Calculated properties

| Compound | Space group | Case | measured | Method | Remark | Result |
|---|---|---|---|---|---|---|
| CoNi3Pt4Si8 | Pm | - | - | WC | - | D(E) averaged from about 0.4 eV below to about 0.4 eV above EF 0.274 states/eV per atom |
| ordered Na0.8Li0.2H | I4/mmm | - | - | PBE | - | lowest q = 0 optical phonon frequency ν_opt (minus sign if imaginary) -259.5 cm-1; mean high-frequency relative permittivity 3.245 |
| MoSTe | - | 2D form | - | PBE | - | mean 2D Young's modulus 99.99 N/m |
| ZrTe2 | - | sheet | - | PBEsol | - | work function 4.93 eV |
| MgO2Sn | P4mm | - | - | HSE06 | - | calculated bandgap 2.23 eV |
| ordered ZnS0.5Se0.5 | P3m1 | -0.75% [11-20] uniaxial strain | - | HSE06@PBE | - | calculated bandgap 2.37 eV |
| HfN2OTi2 | I4mm | - | - | PBEsol | - | a-axis lattice constant 3.070 Å; c lattice constant 13.00 Å; mass per unit volume 8.625 g/cc; mean nearest-neighbour (NN) spacing 2.092 Å |
| Sn6PAs3 | R-3m | - | - | PBE+D3(BJ) | doubtful | D(E) averaged from about 0.2 eV below to about 0.2 eV above EF 0.276 states/eV per atom |
| Mg6GaSb | Pmm2 | on the lattice of Ag6GaSb | - | LDA | - | calculated bandgap 0.00 eV |
| GaAl2P2Sb | Imm2 | on the lattice of GaAl2P2As | - | PET-OMat-S (machine-learned potential) | - | G_VRH 35.35 GPa; E_VRH 94.20 GPa |
| GeN8Si4Zr | R3m | - | - | GFN1-xTB (tight binding) | without LO-TO splitting | highest-frequency Γ mode without LO–TO splitting 743 cm-1 |
| MoPt | Pmma | - | - | PBEsol | - | formation energy -0.36 eV atom⁻¹ |
| CoTaW | P3m1 | cell parameters taken from TaWMo | - | PBE | - | D(E) averaged from about 0.2 eV below to about 0.2 eV above EF 1.544 states/eV per atom; ⟨vF⟩ 2.005 10⁵ m/s; spin polarization near EF 11.84 %; maximum atom-resolved spin moment 0.967 Bohr magnetons |
| BePbS2 | P-6m2 | - | - | PBE | - | calculated min. direct gap 1.065 eV |
| Cu2InAlO4 | R-3m | +3% uniaxial strain along [0001] | - | MACE-MPA-0 (machine-learned potential) | - | atomic volume 12.4 Å3/atom |
| AlN | F-43m | -1.6% biaxial strain in the (110) plane | unstrained AlN (P63mc): volume = 10.43 Å³/atom (diffraction) | PBE+D3 | - | atomic volume 10.2 Å3/atom |
| Cd2HgTe3 | Imm2 | - | - | PBE | - | a-axis lattice constant 4.700 Å; length of lattice vector b 14.07 Å; c lattice constant 6.617 Å; mass per unit volume 6.135 g/cc; mean nearest-neighbour (NN) spacing 2.869 Å |
| Si5Sn | P3m1 | - | - | LDA | - | G_VRH 52.01 GPa; E_VRH 129.2 GPa; elastic stiffness coefficient c11 155.5 GPa; elastic stiffness coefficient c12 51.99 GPa; elastic stiffness coefficient c13 39.49 GPa; elastic stiffness coefficient c33 177.3 GPa |
| CuSe | P4/nmm | under biaxial strain of +0.8% in the (001) plane | unstrained CuSe (P63/mmc): volume = 19.31 Å³/atom (diffraction) | LDA | - | atomic volume 18.1 Å3/atom |
| SbScSe2Te | P2/m | - | - | rev-vdW-DF2 | - | formation energy -0.84 eV atom⁻¹ |
| CdO2Sn | P4/nmm | - | - | r²SCAN+rVV10 | - | calculated min. direct gap 1.307 eV |
| Ba2InNiO5 | Fmmm | - | - | r²SCAN | - | magnetic moment 0.22 μB/atom |
| beta-InSe | P63/mmc | - | - | PET-OMAD-S+D3(BJ) (machine-learned potential) | - | G_VRH 13.61 GPa; E_VRH 35.95 GPa; elastic stiffness coefficient c11 63.95 GPa; elastic stiffness coefficient c12 24.61 GPa; elastic stiffness coefficient c13 17.12 GPa; elastic stiffness coefficient c33 56.64 GPa |
| beta-LiAl | Fd-3m | +0.75% biaxial strain in the (001) plane | - | SevenNet-l3i5 (machine-learned potential) | - | lowest q = 0 optical phonon frequency ν_opt (minus sign if imaginary) 226.5 cm-1 |